{"compound": "GaAl4BAs6", "space_group": "Cm", "method": "LC-ωPBE", "theoretical direct band gap [eV]": 5.795}
{"compound": "Hf2MnPd", "space_group": "Fm-3m", "method": "PET-OMat-S (machine-learned potential)", "G_VRH [GPa]": 48.20, "VRH Young's modulus [GPa]": 130.9, "C11 [GPa]": 211.3, "C12 [GPa]": 125.1, "C44 [GPa]": 51.90, "Hill-averaged Poisson ratio": 0.358}
{"compound": "CaZn3O4", "space_group": "P-4m2, #115", "method": "PBE0", "theoretical VBM–CBM gap [eV]": 3.52}
{"compound": "SrCuPtSn2", "space_group": "I-4m2", "method": "r2SCAN+SOC", "cell volume per atom [Å^3/atom]": 23.2}
{"compound": "TiVRhGa", "space_group": "F-43m", "method": "HSE06 hybrid DFT", "theoretical VBM–CBM gap [eV]": 0.77}
{"compound": "Sc3Zn2Ga", "space_group": "P-3m1, #164", "system": "(0001) biaxial strain, ε∥ = +1.6%, ε⊥ = 0", "method": "DFT (PBEsol)", "density of states within about 0.2 eV of the Fermi energy [states/eV per atom]": 0.810, "E_strain [meV/atom]": 6.163, "average in-plane stress (tensile positive) [GPa]": 3.319}
{"compound": "beta-GaSe", "space_group": "P63/mmc", "experimental value": "volume 24.13 Å³/atom (diffraction)", "method": "HSE06+D3(BJ)", "cell volume per atom [Å^3/atom]": 23.5}
{"compound": "Cs2AuAs", "space_group": "Cmcm", "method": "DFT-LDA", "lowest zone-centre optic mode frequency (negative when imaginary) [1/cm]": 41.59}
{"compound": "NaGaIn2I6", "space_group": "R-3, #148", "method": "HSE06 hybrid DFT", "remark": "without LO-TO splitting", "highest phonon wavenumber at q = 0 (without LO–TO splitting) [1/cm]": 144}
{"compound": "Ge4SF6", "space_group": "R3, #146", "method": "HSE06+D3(BJ)", "cell volume per atom [Å^3/atom]": 18.1}
{"compound": "Ba3Mg3Pd3ZnCd2", "space_group": "Cm, #8", "method": "r2SCAN meta-GGA", "density of states within about 0.4 eV of the Fermi energy [states/eV per atom]": 0.535, "largest normal-mode wavenumber at the simulation cell's Brillouin-zone center [1/cm]": 274.8, "ΔH_mix relative to BaMgPdZn (R3m) and BaMgPdCd (R3m) [meV/atom]": 1.536}
{"compound": "AGSe (AgGaSe2)", "space_group": "P4_2/m, #84", "experimental value": "AgGaSe2 (I-42d): band gap 1.83 eV (direct)", "method": "DFT (PBEsol)", "theoretical direct band gap [eV]": 2.401}
{"compound": "1T-vanadium disulfide", "system": "+2.25% shear, axes [11-20] and [0001]", "method": "HSE06+D3(BJ)", "net magnetization [Bohr magnetons per atom]": 0.33}
{"compound": "Ti3ZnC2", "space_group": "P63/mmc", "method": "DFT (PBEsol)", "ρ(300 K) [μΩ cm]": 24.6}
{"compound": "BaZnBO3F", "space_group": "P-6, #174", "experimental value": "a = 5.066 Å", "method": "r2SCAN meta-GGA", "unit-cell parameter a [Å]": 5.062, "unit cell dimension c [Å]": 4.294, "ρ_calc [g/cm^3]": 4.890, "⟨dNN⟩ [Å]": 1.770}
{"compound": "RbKTl2Ag4Te4", "space_group": "C2/m", "method": "SevenNet-l3i5 (machine-learned potential)", "remark": "without LO-TO splitting", "highest phonon wavenumber at q = 0 (without LO–TO splitting) [1/cm]": 137}
{"compound": "MgSc2GeN4", "space_group": "I-42m, #121", "method": "DFT (PBEsol)", "theoretical direct band gap [eV]": 3.036}
{"compound": "ordered Cd0.6Mg0.4S", "space_group": "R3m, #160", "method": "DFT (PBEsol)", "cell volume per atom [Å^3/atom]": 23.8}
{"compound": "ordered Cd0.5Zn0.5S0.75Se0.25", "space_group": "Cmm2, #35", "system": "uniaxial strain ε = +2.4% along [010]", "method": "DFT-LDA", "theoretical direct band gap [eV]": 0.978}
{"compound": "CsErS2", "space_group": "R-3m", "method": "r2SCAN meta-GGA", "cell volume per atom [Å^3/atom]": 28.7}
{"compound": "L12 trinickel aluminide", "system": "+1.2% (110) biaxial strain", "method": "HISS", "cell volume per atom [Å^3/atom]": 11.2}
{"compound": "In2GaAsBi2", "space_group": "Imm2, #44", "method": "DFT (PBEsol)", "E_f [eV per atom]": 0.00}
{"compound": "Ru3ZnAl4", "space_group": "Pmmm, #47", "method": "PET-MAD-S 1.6 (machine-learned potential)", "G_VRH [GPa]": 101.7, "VRH Young's modulus [GPa]": 255.3, "Hill-averaged Poisson ratio": 0.256, "vL (polycrystal) [km/s]": 6.498, "transverse elastic wave velocity in the polycrystal [km/s]": 3.723, "Debye temperature from elastic constants [K]": 517.4}
{"compound": "Zn2Sb2O7", "space_group": "C2/c", "method": "DD-RSH-CAM+SOC", "theoretical VBM–CBM gap [eV]": 5.30}